formula  space group  system  theory  remark  highest phonon wavenumber at q = 0 (without LO–TO splitting) [cm⁻¹]  measured
Y4AuZn  P4/mmm  -  PBEsol  without LO-TO splitting  145  -
Rb2SnCl2Br4  C2/m  -  PBEsol  without LO-TO splitting  286  -
InN (indium(III) nitride)  -  -2.4% [11-20] uniaxial strain  r2SCAN  without LO-TO splitting  581  InN (F-43m): highest zone-centre phonon = 457 cm⁻¹ (film, Raman scattering)
monoclinic AgAlF6Rb  C2  constrained to the RbAgGaF6 lattice  r2SCAN  without LO-TO splitting  611  -
tetragonal MgSSe4Zn4  I-4m2  constrained to the CdZn4SSe4 lattice  r2SCAN  without LO-TO splitting  340  -
rhombohedral Ge2Hf2NiPt  R3m  constrained to the Ti2PtNiGe2 lattice  MACE-MPA-0 (machine-learned potential)  without LO-TO splitting  276  -
rhombohedral MgGeO3 (magnesium metagermanate)  R32  -  PBEsol  without LO-TO splitting  705  MgGeO3 (R-3): highest zone-centre phonon = 722 cm⁻¹ (powder, Raman and infrared spectroscopy)
tetragonal Al2Ga2In3P7  I-4m2  constrained to the In3Ga2Al2As7 lattice  PBEsol  without LO-TO splitting  395  -
cubic Rb2ZrF6 (rubidium hexafluorozirconate)  Fm-3m  -  PET-MAD-S 1.6 (machine-learned potential)  without LO-TO splitting  580  -
trigonal Al2AsGaP2  P3m1  -  r2SCAN  without LO-TO splitting  441  -
tetragonal As4CdSi2Zn  I-4  (100) biaxial strain, ε = +2%  PBEsol+D3  without LO-TO splitting  397  -
AuBrCl  P21/m  -  r²SCAN+D3(BJ)  without LO-TO splitting  247  -
orthorhombic MgPt5  Cmmm  +1.5% [100] uniaxial strain, lateral dimensions fixed  EAM (force field)  without LO-TO splitting  360  -
monoclinic Ge4HfMo  C2/m  -  r2SCAN  without LO-TO splitting  224  -
tetragonal MgTa3  P4/mmm  constrained to the Ta3In lattice  HISS  without LO-TO splitting  298  -
orthorhombic Li2Se3Si  Imm2  constrained to the Li2GeSe3 lattice  HSE06  without LO-TO splitting  481  -
PdPtBr6  R-3  -  PET-MAD-S 1.6 (machine-learned potential)  without LO-TO splitting  203  -
TaMoGe2Si2  C2/m  -  MACE-MPA-0 (machine-learned potential)  without LO-TO splitting  322  -
cubic F6LiRb2Sc  Fm-3m  constrained to the Rb2LiGaF6 lattice  N12  without LO-TO splitting  520  -
cubic ordered Zr0.5Hf0.5V2  F-43m  constrained to the ZrV4W lattice  r2SCAN  without LO-TO splitting  284  -
CrB-type NbB  Cmcm  -  HSE06  without LO-TO splitting  608  -
monoclinic AlRbTe2  C2/c  -  LDA  without LO-TO splitting  354  -
trigonal Al3As3InSb  P3m1  -  PBEsol  without LO-TO splitting  365  -
trigonal B4P3Sb  P3m1  +0.5% [1-100] uniaxial strain  r2SCAN  without LO-TO splitting  797  -
c-boron nitride  -  +2.4% [001] uniaxial strain  AM05  without LO-TO splitting  1036  unstrained BN (zinc blende, F-43m): highest zone-centre phonon = 1055 cm⁻¹ (UV Raman)
orthorhombic CSi7  Amm2  constrained to the Ge7C lattice  GFN1-xTB (tight binding)  without LO-TO splitting  434  -
tetragonal Cu3SbTe4  I-42m  -  r2SCAN  without LO-TO splitting  173  -
monoclinic Ca2HfP3SbZr  Pm  (001) biaxial strain, ε = -1%  PBEsol  without LO-TO splitting  325  -
rhombohedral Al2As2Ca  R-3m  -  PET-OMAD-S (machine-learned potential)  without LO-TO splitting  409  -
SiO2  Ibam  at 6 GPa  HSE06+D3  without LO-TO splitting  1081  SiO2 (rutile (stishovite), P42/mnm) at ambient pressure: highest zone-centre phonon = 967 cm⁻¹ (Raman scattering)
2H delafossite CuO2Y  -  -  r2SCAN  without LO-TO splitting  733  -
orthorhombic AuGaSTe  I2_12_12_1  constrained to the AgGaSTe lattice  r2SCAN  without LO-TO splitting  315  -